Task: estimate the HISS result for the Ca<sub>3</sub>Ga<sub>2</sub>Ge<sub>4</sub> (010) surface (C2/m) (t<sub>film</sub> = 4.1 Å).
Answer: calculated energy gap 0.4 eV

Q: What does GW (G₀W₀@HSE06) give for Mg8Si3Ge (Pm-3m)?
A: The calculated energy gap is 0.5 eV.

Measurements on MgZn3O4 (alloy, P63mc) find a band gap of 3.83 eV (film, optical absorption).
Task: estimate the HSE03 result for MgZn<sub>3</sub>O<sub>4</sub> (Pmmm).
Answer: calculated energy gap 2.9 eV

Q: What does HSE give for Hf<sub>2</sub>Fe<sub>2</sub>IrRhIn<sub>2</sub> (P-4m2) (remark: doubtful)?
A: The calculated energy gap is 0.5 eV.